Simulation summary

1. nickel tungsten oxide (NiWO₄) (P2/c, #13), -0.75% (010) biaxial strain: DFT-PBEsol (remark: not the ground state; without LO-TO splitting) highest optical phonon frequency at Γ 835 cm^-1; vs experimental value: unstrained NiWO4 (P2/c): highest zone-centre phonon = 887 cm⁻¹ (powder, Raman scattering)
2. MgCd3HgO5 (P1): DFT-HSE06 reciprocal of the direction-averaged inverse hole effective mass 0.652 m_0